Calculated properties

Formula; Symmetry; System; Theory; Calculated band gap [eV]; experiment
Fe₂GdSb₂; I4/mmm; (101) facet, 3.8 Å thick film; DFT-PBE; 0.00; -
In₃O₆Sc; R32; -; mBJ; 4.04; -
CaHfO₂Te; I4mm; (100) facet, 3.8 Å thick film; HSEsol; 2.42; -
γ-CuI; F-43m; -; PBE0; 3.48; band gap 3.1 eV (approximate value)
BrIn; Cmcm; two-dimensional crystal, 2 layers thick; DFT (LDA); 1.37; bulk BrIn (Cmcm): band gap 2.13 eV (single crystal, 2 K, wavelength-modulated absorption)
MgO₄Zn₃; P3m1; (11-20) facet, 4.9 Å thick film; DFT-r2SCAN; 2.33; MgO4Zn3 (alloy, P63mc): band gap 3.83 eV (film, optical absorption)
SSeSn₂; P2₁/m; -; HSE03; 0.96; -
Sc2AlInN4; Cm; -; DFT-HSE06; 2.47; -
AlGa₂In₂Sb₅; R3m; (11-20) facet, 9.0 Å thick film; DFT-r2SCAN; 0.96; -
Br₄Cd₃F₂; I4/mmm; -; DFT-HSE06; 3.17; -
Co₃Ni₂; C2/m; (001) facet, 11.6 Å thick film; DFT-PBEsol; 0.00; -
FeCoNi; I4mm; (100) surface, 4.9 Å film; DFT-PBEsol; 0.00; -